Computed values

DFT (PBEsol) run on BeGeAs2 [R3m] finished: unit-cell edge length a = 3.828 Å, c = 18.66 Å, mass density = 4.872 g/cm^3, nearest-neighbor distance averaged over all atoms = 2.298 Å, smallest interatomic separation = 2.249 Å
PBE+D3(BJ) run on Bi2Se3 [Pnma] finished: unit-cell edge length a = 11.65 Å, lattice parameter b = 4.119 Å, c = 11.43 Å; vs observed: a = 11.83, b = 4.09, c = 11.62 Å (diffraction, on the paper's own axes)
DFT (PBE) run on baddeleyite (ZrO2), Zr-site Ta (Ta_Zr), 12.5% Ta finished: unit-cell edge length a = 5.171 Å, lattice parameter b = 5.218 Å, c = 5.371 Å, mean distance between the dopant and its 7 nearest neighbours = 2.102 Å, ΔV_atom/V_atom = -1.137 %
DFT (PBEsol) run on 4H-SiC, C-site N (N_C) (site 2 of 2), 1 in 16 finished: unit-cell edge length a = 3.075 Å, c = 10.06 Å, mean distance between the dopant and its 4 nearest neighbours = 1.918 Å, ΔV_atom/V_atom = -0.530 %
DFT (PBEsol) run on In2Al3As5 [Imm2], As-site Ge (Ge_As) (site 1 of 3), 20% Ge finished: unit-cell edge length a = 4.019 Å, lattice parameter b = 20.89 Å, c = 5.957 Å, mean distance between the dopant and its 4 nearest neighbours = 2.587 Å, ΔV_atom/V_atom = 0.637 %
DFT (PBE) run on Ta2GeSi3 [C2] finished: unit-cell edge length a = 4.850 Å, lattice parameter b = 8.641 Å, c = 4.986 Å, mass density = 9.433 g/cm^3, nearest-neighbor distance averaged over all atoms = 2.568 Å, mean bond length at the Ta site for 10-fold coordination = 2.759 Å
DFT (PBE) run on HfTiGe2Si2 [F222], Si-site Sn (Sn_Si), 8.33% Sn finished: unit-cell edge length a = 5.072 Å, lattice parameter b = 8.701 Å, c = 8.951 Å, mean distance between the dopant and its 10 nearest neighbours = 2.895 Å, ΔV_atom/V_atom = 1.864 %
PBE+D3(BJ) run on TiSn3S5Se3 [P3m1] finished: unit-cell edge length a = 3.660 Å, c = 23.52 Å
DFT (PBE) run on AuCuSn8 [C222], Cu-site Mn (Mn_Cu), 1 in 4 finished: unit-cell edge length a = 6.498 Å, lattice parameter b = 12.12 Å, c = 6.469 Å, mean distance between the dopant and its 8 nearest neighbours = 2.772 Å, ΔV_atom/V_atom = -0.380 %
r2SCAN meta-GGA run on BaRuNiAs2 [I-4m2] finished: unit-cell edge length a = 3.961 Å, c = 13.14 Å
DFT (PBEsol) run on In3AsSb2 [P3m1], As-site Ge (Ge_As), 1 in 4 finished: unit-cell edge length a = 4.502 Å, c = 11.09 Å, mean distance between the dopant and its 4 nearest neighbours = 2.637 Å, ΔV_atom/V_atom = -0.164 %
DFT (PBEsol) run on LiBiHf2O6 [R3], Li-site Ni (Ni_Li), 1 in 4 finished: unit-cell edge length a = 5.574 Å, c = 14.20 Å, mean distance between the dopant and its 6 nearest neighbours = 2.288 Å, ΔV_atom/V_atom = -0.203 %
r2SCAN meta-GGA run on NaBiF4 [R-3m] finished: unit-cell edge length a = 4.062 Å, c = 18.66 Å
DFT (PBEsol) run on In2Ga2AlP5 [Cm] finished: unit-cell edge length a = 13.18 Å, lattice parameter b = 3.966 Å, c = 9.725 Å, mass density = 4.135 g/cm^3, nearest-neighbor distance averaged over all atoms = 2.390 Å, lattice parameter β (conventional cell) = 119.5 deg
r2SCAN meta-GGA run on KNaLi6Pb2O8 [P1] finished: unit-cell edge length a = 5.842 Å, lattice parameter b = 5.975 Å, c = 6.780 Å
DFT (PBE) run on YCoGa5 [P4/mmm], Y-site Zr (Zr_Y), 1 in 4 finished: unit-cell edge length a = 4.204 Å, c = 6.786 Å, mean distance between the dopant and its 12 nearest neighbours = 2.942 Å, ΔV_atom/V_atom = -1.765 %